DFT results

When trigonal CrV$_{2}$MoN$_{4}$ (P$\bar{3}$m1) (P-3m1 order with 18% unlike pairs) is calculated with DFT-PBEsol, the atomic volume is 8.6 A^3/atom.
When orthorhombic Ag$_{2}$CdGeSe$_{2}$Te$_{2}$ (Fmm2) is calculated with DFT-r2SCAN, the atomic volume is 29.3 A^3/atom.
When rhombohedral CaAgCl$_{6}$ (R$\bar{3}$m) is calculated with DFT (LDA), the atomic volume is 25.7 A^3/atom.
We ran DFT-HSE06 on monoclinic Ag$_{2}$PuCl$_{6}$ (C2/m) and found that its atomic volume is 29.7 A^3/atom.
We ran PET-OMAD-S (machine-learned potential) on Cu4Al (P213) (-1% biaxial strain in the (110) plane) and found that its atomic volume is 12.0 A^3/atom.
We ran PET-OMat-S (machine-learned potential) on orthorhombic Bi$_{2}$S$_{2}$Te (Immm) and found that its atomic volume is 33.6 A^3/atom.
When beta-cobalt (-3% uniaxial strain along [001]) is calculated with DFT (LDA), the atomic volume is 9.9 A^3/atom. In experiments on unstrained Co (Fm-3m), the volume is 11.13 Å³/atom (diffraction).
We ran SevenNet-l3i5 (machine-learned potential) on rhombohedral ordered ZnS$_{0.5}$Te$_{0.5}$ (R3m) and found that its atomic volume is 25.0 A^3/atom.
When tetragonal CrPt$_{12}$Zn$_{3}$ (P4/mmm) (-1.5% biaxial strain in the (001) plane) is calculated with r2SCAN+rVV10, the atomic volume is 14.4 A^3/atom.
When monoclinic Ag$_{2}$SiS$_{3}$ (Cc) is calculated with DFT-r2SCAN, the atomic volume is 21.1 A^3/atom.
We ran DFT (LDA) on cubic Ta$_{3}$Zn (Pm$\bar{3}$n) and found that its atomic volume is 16.2 A^3/atom.
We ran DFT-PBEsol on tetragonal V$_{6}$CoSi$_{7}$ (P4/mmm) and found that its atomic volume is 12.1 A^3/atom.